Calculated properties

| Formula | Space group | Case | measured | Theory | Remark | Result |
|---|---|---|---|---|---|---|
| Zr<sub>2</sub>Pd | Fmmm | - | Zr2Pd (I4/mmm): volume = 19.87 Å³/atom (diffraction) | EAM (force field) | - | average volume per atom 21.0 Å^3/atom |
| BaPdCuGa | R3m | +1.5% biaxial strain in the (0001) plane | - | r2SCAN | - | a-axis lattice constant 4.455 Å; cell parameter along the c axis 16.68 Å; density 6.553 g/cm^3; nearest-neighbor distance averaged over all atoms 2.717 Å; shortest Pd–X distance (X in the first shell) 2.586 Å; maximum first-shell Pd–neighbour separation r<sub>max</sub> 2.662 Å |
| NbCd3 | Pm-3m | - | - | r2SCAN | - | theoretical bandgap energy 0.00 eV |
| AlSiCN | P3m1 | at 8 GPa | - | DD-PBE0 | - | theoretical bandgap energy 4.61 eV |
| TiPtFeAl | I-4m2 | - | - | r2SCAN | - | average volume per atom 13.8 Å^3/atom |
| TlAlCl<sub>2</sub>F<sub>4</sub> | C2/m | cell parameters taken from TlGaCl<sub>2</sub>F<sub>4</sub> | - | r2SCAN | without LO-TO splitting | highest phonon wavenumber at q = 0 (without LO–TO splitting) 641 cm-1 |
| ZrSn<sub>2</sub>S<sub>3</sub>Se<sub>3</sub> | P3m1 | biaxially strained by -1% in the (0001) plane | - | HSE06+D3(BJ) | - | theoretical direct band gap 1.395 eV; E<sub>strained</sub> − E<sub>unstrained</sub> 2.345 meV per atom; mean in-plane stress (negative in compression) -1.653 GPa |
| BaAgI<sub>2</sub>Br | C2 | - | - | r2SCAN | doubtful | hole effective mass (harmonic mean over directions) 0.888 mₑ |
| NbMoSe<sub>2</sub>Te<sub>2</sub> | P3m1 | - | - | r2SCAN | - | theoretical bandgap energy 0.00 eV |
| NaHSe (sodium hydrogen selenide) | P2<sub>1</sub>/m | - | - | CAM-B3LYP | - | elastic-constant Debye temperature T<sub>D</sub> 177.2 K |
| MgTiPt<sub>6</sub> | P4/mmm | - | - | EAM (force field) | - | second-order elastic constant C<sub>44</sub> 57.30 GPa; Voigt-Reuss-Hill Poisson ratio ν<sub>VRH</sub> 0.398; longitudinal sound speed in the polycrystalline material 3.992 km/s; polycrystalline transverse sound velocity 1.644 km/s; elastic-constant Debye temperature T<sub>D</sub> 221.8 K |
| BaPtO3 | C2/m | - | - | PBEsol | - | formation energy from the elements -1.61 eV atom⁻¹ |